First-principles data

* orthorhombic ordered In0.5Ga0.5As in #31: DFT-r2SCAN electron effective mass 0.03 m_e
* tetragonal Ti-Pd-Mg compound TiPd2Mg in #123, fixed TiPd2Zn cell: DFT-PBEsol (remark: doubtful: the k-mesh, or the interpolation on it, may be too coarse) density of states within about 0.2 eV of the Fermi level 0.870 states/eV per atom, mean Fermi velocity 3.045 10⁵ m/s
* W3ZrSi5 in Cm: DFT-PBEsol formation energy -0.3 eV/atom
* ScIn3O6 in R3: LAK (remark: doubtful: it includes the strain energy of another functional's geometry) formation energy -2.5 eV/atom
* L12 FeCu3 in Pm-3m: EAM (force field) (remark: not the ground state) bulk modulus 130 GPa
* tetragonal ordered BaZr0.5Ti0.5O3 in #123, pressure: 16 GPa: DFT-PBEsol calculated band gap 2.4 eV [measured: BaZr0.5Ti0.5O3 (alloy, Pm-3m) at ambient pressure: band gap 3.3 eV (diffuse reflectance)]
* cubic Tm-Co-Hg compound Tm3Co6Hg2 in #229: DFT-PBE lattice constant a 9.111 Å
* wurtzite GaSb: DFT-PBEsol lattice constant a 4.308 Å, lattice constant c 7.095 Å, density 5.577 g/cm³, mean distance to the nearest neighbour 2.643 Å, shortest distance from Sb to its first shell of neighbours 2.643 Å, longest distance from Sb to its first shell of neighbours 2.654 Å [measured: GaSb (F-43m): density 5.62 g/cm³ (298 K)]
* trigonal ordered Cd0.25Zn0.75S0.5Se0.5 in #156, pressure: 2 GPa: DFT-PBE change in volume -3.219 %
* orthorhombic lithium chromium oxide (LiCr3O8) in #58: DFT-PBEsol (remark: not the ground state) magnetic moment 0.2 μB/atom
* rhombohedral ZnGeN2 in #160: DFT-PBEsol (remark: without LO-TO splitting) highest zone-center phonon 768 cm-1 [measured: ZnGeN2 (Pna21): highest zone-centre phonon 785.9 cm⁻¹ (single crystal, polarized micro-Raman)]
* Ge2Si3C3Sn2 in R3m: SevenNet-0 (machine-learned potential) (remark: doubtful: it includes the strain energy of another functional's geometry) formation energy 0.3 eV/atom
* hexagonal cesium silver selenide (Cs5AgSe3) in #189: HSE06@PBE calculated band gap 1.7 eV
* rhombohedral Hf5CN4 in #166: SevenNet-0 (machine-learned potential) lowest optical phonon at the zone centre (negative if imaginary) 61.19 cm⁻¹
* hexagonal manganese rhodium cobalt germanide (Mn2RhCoGe2) in #187: DFT-PBEsol volume 13 Å³/atom
* orthorhombic Au-In-Sn compound AuInSn in #38, ε_[001] = -1%, uniaxial: DFT-r2SCAN density of states within about 0.4 eV of the Fermi level 0.353 states/eV per atom, energy relative to the unstrained cell 0.539 meV/atom, uniaxial stress, positive in tension -0.510 GPa
* orthorhombic ordered Hf0.25Ti0.75O2 in #21, pressure: 4 GPa: GFN1-xTB (tight binding) (remark: doubtful) electron effective mass 1.10 m_e
* VSSe, sheet: DFT-HSE06 magnetic moment 0.3 μB/atom
* VCoB2 in I-4m2, on the lattice of MnCoB2: DFT-PBEsol calculated band gap 0.0 eV
* orthorhombic Al2InP2As in #44: DFT-r2SCAN volume 23 Å³/atom
* monoclinic ZrSi2Ge3 in #8: PET-OMAD-S (machine-learned potential) lowest optical phonon at the zone centre (negative if imaginary) 53.65 cm⁻¹
* high tridymite (SiO2): DFT-PBE electron effective mass 0.57 m_e [measured: SiO2 (amorphous): electron mass 0.5 m_e (film, tunnelling effective mass, thermally grown thin oxide, Fowler-Nordheim tunnelling)]
* tetragonal ordered InP0.5As0.5 in #115, pressure: 2 GPa: GFN1-xTB (tight binding) (remark: without LO-TO splitting) highest zone-center phonon 345 cm-1
* Ba2SnTiO6 in P4mm, +1.5% shear strain between [001] and [100]: GLLB-SC (remark: doubtful) hole mass (harmonic mean over directions) 1.347 m_e
* CdBrI, two-dimensional crystal, -0.8% equibiaxial in-plane strain: DFT-PBEsol (remark: doubtful) electron affinity 3.8 eV
* cubic ordered Ba0.5Sr0.5HfO3 in #225: B3LYP calculated band gap 5.7 eV
* rhombohedral ordered ZnS0.8Se0.2 in #160: MACE-MPA-0 (machine-learned potential) elastic constant C44 26.00 GPa
* monoclinic tantalum niobium nitride (Ta2NbN3) in #8: MACE-MPA-0 (machine-learned potential) volume 11 Å³/atom
* rhombohedral gallium chromium oxide (GaCrO3) in #161, fixed InCrO3 cell: DFT-HSE06 calculated band gap 3.7 eV
* trigonal lead zinc sulfide (PbZn3S4) in #156: MACE-MPA-0 (machine-learned potential) formation energy -0.7 eV/atom
* trigonal ordered GaSe0.75S0.25 in #156, (0001) biaxial strain, ε∥ = +2%, ε⊥ = 0: PBE+D3(BJ) hole mass (harmonic mean over directions) 0.225 m_e, energy relative to the unstrained cell 6.358 meV/atom, mean in-plane stress, positive in tension 2.248 GPa
* trigonal ordered Ge0.125Si0.875C in #156: PET-OMat-S (machine-learned potential) shear modulus (Hill average) 178.4 GPa, Young's modulus (Hill average) 414.8 GPa, elastic constant C11 466.0 GPa, elastic constant C12 99.97 GPa, elastic constant C13 48.37 GPa, elastic constant C33 519.3 GPa